[rMS-RPBEl] Ag4Mg2EuSr5 in I4/mmm: electronic DOS in a window of about ±0.4 eV centered on the Fermi energy = 1.152 states/eV per atom, spin polarisation in the vicinity of the Fermi level = 34.92 %, max. atomic spin moment ms = 6.640 μB
[PBEsol on HSE06 bands + spin-orbit coupling] SrMg2S3 in P-3m1: direction-averaged μe at room temperature = 53.51 cm2/V·s, basal-plane electron mobility at room temperature = 55.58 cm2/V·s, mobility of electrons parallel to the c axis at room temperature = 49.37 cm2/V·s, μh (300 K, directional average) = 34.30 cm2/V·s, hole mobility perpendicular to the c axis at room temperature = 20.27 cm2/V·s, c-axis μp at room temperature = 62.35 cm2/V·s
[r2SCAN+D4] chalcopyrite AlAgSe2 in I-42d, uniaxially strained by +2% along [100]: mean atomic volume = 24.4 Å3/atom; vs observed: unstrained AlAgSe2 (I-42d): volume 23.83 Å³/atom (diffraction)
[r2SCAN] Fr2TlScCl6 in Fm-3m: mean atomic volume = 34.2 Å3/atom
[r2SCAN] YSc2AlN4 in R-3m, +0.8% biaxial strain in the (10-10) plane: mean atomic volume = 11.5 Å3/atom
[SevenNet-l3i5 (machine-learned potential)] PtSr2O4 in Cmmm: mean atomic volume = 17.3 Å3/atom
[r2SCAN] TiPdZn2 in Pmmn: mean atomic volume = 14.5 Å3/atom
[Stillinger-Weber (force field)] Zn6S3Se2Te in P31m: elastic constant C44 = 32.80 GPa, VRH Poisson's ratio = 0.313, longitudinal wave velocity of the polycrystalline aggregate = 5.147 km/s, transverse elastic wave velocity in the polycrystal = 2.685 km/s, Debye temperature from elastic wave velocities = 317.5 K
[PET-OMat-S (machine-learned potential)] RhRu2 in R32: mean atomic volume = 13.8 Å3/atom
[HSE06] Al4Cu3Ru in Cmmm: lowest q = 0 optical phonon frequency ν_opt (minus sign if imaginary) = 99.36 cm^-1
[LDA] CrB-type AlZr in Cmcm: mean atomic volume = 18.7 Å3/atom
[LDA] Al2ZnTi3 in P4/mmm: mean atomic volume = 15.0 Å3/atom